r2SCAN+D3(BJ) predicts that AuPO2 (space group Pm) has a G_Hill of 29.12 GPa, a VRH Young's modulus of 73.64 GPa and a Poisson's ratio (Voigt–Reuss–Hill average) of 0.264.
GAM gives Cd2HgSe3 (space group Imm2) a G_Hill of 13.78 GPa, a VRH Young's modulus of 36.65 GPa, a Poisson's ratio (Voigt–Reuss–Hill average) of 0.330, a longitudinal sound speed in the polycrystalline material of 3.082 km s⁻¹, a transverse elastic wave velocity in the polycrystal of 1.552 km s⁻¹ and a Debye temperature from elastic wave velocities of 163.1 K.
HSE06 predicts that CdCu2ZnO4 (space group Cmmm) has a calculated bandgap energy of 0.0 eV.
vdW-DF-cx predicts that Zr4C2PSe (space group P-6m2) (remark: doubtful: it includes the strain energy of another functional's geometry) has a ΔH_f of -1.3 eV/atom.
PBEsol predicts that TlCuCdS2 (space group P2/c) has a calculated min. direct gap of 1.671 eV.
r2SCAN gives CrHfF6 (space group I4/mmm) (P = 6 GPa) a max. atomic spin moment m_s of 3.068 μ_B.
HSE06+D3(BJ) gives Ti2WS4Se2 (space group Cm) a calculated bandgap energy of 0.0 eV.
PBEsol gives Mn4Cu3Al (space group Immm) (P = 6 GPa) a volume per atom of 11 Å³ per atom.
PET-OMat-S (machine-learned potential) predicts that TaNbCo2Si4 (space group P-4m2) (remark: without LO-TO splitting) has a top zone-centre optical mode of 395 cm-1.
MS-B86bl predicts that Bi3SbTe6 (space group R-3m) (R-3m order with 0% unlike pairs) (remark: doubtful: it includes the strain energy of another functional's geometry) has a ΔH_f of -0.2 eV/atom.
M11-L predicts that NaZnSeH (space group R-3m) has a calculated min. direct gap of 2.936 eV.
HSE06 gives In2B4PSb5 (space group P3m1) ((0001) biaxial strain, ε = -1.5%) a calculated bandgap energy of 0.0 eV.
LDA gives HfVSe4 (space group P21/m) (FM) a magnetization M of 0.2 μB/atom.
optPBE-vdW gives Zr2TaMn3 (space group P4/mmm) (under uniaxial strain of +1.6% in the [001] direction) a magnetization M of 0.2 μB/atom.
HSE06 predicts that CaHg3STe3 (space group Amm2) has an electron effective mass m* of 0.05 m0.
RS-DDH gives cubic zinc peroxide (under uniaxial strain of +3% in the [111] direction) a calculated min. direct gap of 5.181 eV.
PET-OMAD-S (machine-learned potential) gives BeHgGe2As4 (space group Aem2) a B_0 of 64 GPa.
r2SCAN+D3(BJ) gives La2GeBr2 (space group P-3m1) ([1-100]–[11-20] shear strain: +3.38%) (remark: doubtful) an orientationally averaged effective hole mass (harmonic average) of 0.960 m0.
PBEsol gives Ba3Ge4 (space group Immm) (at 4.5 GPa) a DOS near E_F (about ±0.2 eV) of 0.517 states/eV per atom.
TPSS predicts that KLaTi2O6 (space group Amm2) has an electron effective mass m* of 0.63 m0.
SevenNet-l3i5 (machine-learned potential) predicts that TiCo3Al5 (space group Imm2) (remark: doubtful: it relaxed to a cell whose proportions differ from the given one's by over 8%) has a B_0 of 96 GPa.
PBEsol gives B2 ZnY (space group Pm-3m) a density of 5.867 g cm⁻³, an average nearest-neighbour interatomic distance of 3.050 Å, a cell length a of 3.521 Å and an average of the 8 shortest interatomic distances from the Zn site of 3.050 Å. Experiment gives it a = 3.577 Å.
r2SCAN gives Al8P7As (space group Fmm2) (lattice fixed to that of Ga8P7As) an average nearest-neighbour interatomic distance of 2.363 Å and an average of the 4 shortest interatomic distances from the Al site of 2.371 Å.
TASK gives CdHg3Se2Te2 (space group Cmm2) (remark: doubtful: the gap is so narrow that the bands may be inverted) an electron effective mass m* of 0.03 m0.